1. RaMgPH (space group P3m1): r²SCAN+SOC theoretical smallest direct gap 2.598 eV
2. Be4ZnSe5 (space group R3m): B1WC theoretical smallest direct gap 3.919 eV
3. InAlP2 (space group P3m1), -1.5% uniaxial strain along [0001]: HSE06 theoretical smallest direct gap 2.407 eV; vs experiment: In0.5Al0.5P (zincblende random alloy, F-43m): smallest direct gap = 2.6 eV (film, low-temperature optical absorption)
4. Rb2NaInI4 (space group P2/m), +1.5% biaxial strain parallel to (100), zero out-of-plane strain: PBE0 theoretical smallest direct gap 4.308 eV
5. Pb4SSe2Te (space group P2/m): SCAN theoretical smallest direct gap 0.434 eV
6. ZnSc4As4S (space group R3m): PBEsol theoretical smallest direct gap 1.122 eV
7. Au2TiSe3 (space group Imm2): PBE0+SOC theoretical smallest direct gap 1.649 eV
8. Pb3HfTi2O9 (space group P4mm): r²SCAN theoretical smallest direct gap 2.560 eV
9. Al5PAs3Sb (space group Imm2): HSE06 theoretical smallest direct gap 1.827 eV
10. LiLaSe2 (space group R-3m): r²SCAN+D3(BJ) theoretical smallest direct gap 2.836 eV
11. Sr2SnO4 (space group Cmce), at 5 GPa: AM05 theoretical smallest direct gap 3.446 eV; vs experiment: Sr2SnO4 (Cmce) at ambient pressure: optical gap = 4.6 eV (roughly, at an unstated temperature, by optical absorption)
12. B7PSb6 (space group I-4m2): HSE06 theoretical smallest direct gap 0.673 eV, hole mass (harmonic mean over directions) 0.221 m_e